Simulation summary

- Bi2OS2 (No. 72), +3% shear strain between [100] and [001]: r²SCAN lowest Γ-point phonon frequency excluding acoustic modes (imaginary reported as negative) -45.69 cm^-1, orientationally averaged electronic relative permittivity εr,∞ 10.56, isotropically averaged refractive index n(λ → ∞) 3.250
- RuSn2 intermetallic (No. 140), +2% biaxial strain in the (110) plane: optB88-vdW electronic density of states near the Fermi level (within about 0.2 eV) 0.717 states/eV per atom, strain energy 9.295 meV per atom, average of the two in-plane principal stresses (tension taken as positive) 3.415 GPa
- V2CuPd5 intermetallic (No. 139): SevenNet-0 (machine-learned potential) V/N 15 A^3/atom
- yttrium zinc germanide (YZn2Ge) (No. 123), +2.4% biaxial strain in the (001) plane: DFT-LDA lowest Γ-point phonon frequency excluding acoustic modes (imaginary reported as negative) 72.76 cm^-1
- HfZr3STe7 (P3m1): SCAN+rVV10 ΔHf -1.0 eV atom⁻¹
- CdI2-type silicon(IV) sulfide, +2.4% shear strain between [11-20] and [0001]: HSE calculated lowest direct band-gap energy E_dir 2.865 eV
- FePtNi2 intermetallic (No. 22): GGA-PBEsol net spin moment 1.1 Bohr magnetons per atom
- rubidium lead zinc fluoride (Rb2PbZnF6) (No. 225), at 7.5 GPa: mTASK calculated lowest direct band-gap energy E_dir 6.975 eV
- InAlBP3 (No. 8): r²SCAN V/N 19 A^3/atom
- hafnium vanadium boride (HfVB4) (No. 47), 1 + 1 superlattice: PBEsol+DMFT largest persistent d-electron local moment in the paramagnet 0.421 μB, largest equal-time local magnetic moment of any d shell 1.821 μB, quasiparticle mass renormalization 1.378
- Rb2AuBi intermetallic (No. 63): r²SCAN V/N 40 A^3/atom
- copper silver chloride (Cu3AgCl4) (No. 121), +1.6% biaxial strain in the (001) plane, other dimensions held: HSE calculated band gap 2.2 eV
- wurtzite ZnO (P63mc), -1% uniaxial strain along [1-100]: rigid-ion Morse (force field) lowest Γ-point phonon frequency excluding acoustic modes (imaginary reported as negative) 107.9 cm^-1
- ordered SrCaMgSb0.5As0.5P (No. 8): MACE-MPA-0 (machine-learned potential) isotropic shear modulus μ (Hill approximation) 29.09 GPa, VRH Young's modulus 71.60 GPa, highest Gamma-point phonon wavenumber of the calculated cell 276.1 cm^-1, enthalpy of mixing ΔH_mix from the Cm end members Sr2Ca2Mg2AsP3 and Sr2Ca2Mg2Sb3As 12.21 meV per atom, Poisson's ratio νH in the Hill approximation 0.231, longitudinal sound velocity vl (polycrystalline) 4.877 km s⁻¹
- Mg4AuAl (I422): PET-OMAD-S (machine-learned potential) isotropic shear modulus μ (Hill approximation) 19.70 GPa, VRH Young's modulus 52.90 GPa, elastic stiffness c11 68.87 GPa, elastic stiffness c12 52.07 GPa, elastic stiffness c13 39.97 GPa, elastic stiffness c33 104.4 GPa
- cobalt palladium germanide (CoPdGe4) (No. 166), -3% biaxial strain in the (0001) plane: GGA-PBEsol calculated band gap 0.0 eV
- CsGaPH (No. 156): GGA-PBEsol static k value 12
- rock-salt scandium monoselenide, +1% biaxial strain in the (001) plane: LAK V/N 21 A^3/atom; vs lab value: unstrained ScSe (Fm-3m): volume = 20.09 Å³/atom (diffraction)
- ZnSc2In (Pmmm): MACE-MPA-0 (machine-learned potential) bulk modulus B0 62 GPa
- indium aluminum oxide (InAlO3) (No. 11): HSE lowest Γ-point phonon frequency excluding acoustic modes (imaginary reported as negative) 86.40 cm^-1
- CaIrPd (Imma): PET-OMAD-S (machine-learned potential) (remark: without LO-TO splitting) highest optical phonon frequency at Γ 252 cm^-1
- lanthanum zinc germanide (LaZn2Ge2) (No. 164): MACE-MPA-0 (machine-learned potential) ΔHf -0.4 eV atom⁻¹
- ScMnAsO (No. 129), +0.5% biaxial strain in the (001) plane: r²SCAN V/N 15 A^3/atom
- CaLaZnSbO6 (Cm): GGA-PBEsol electron band mass 0.44 m_0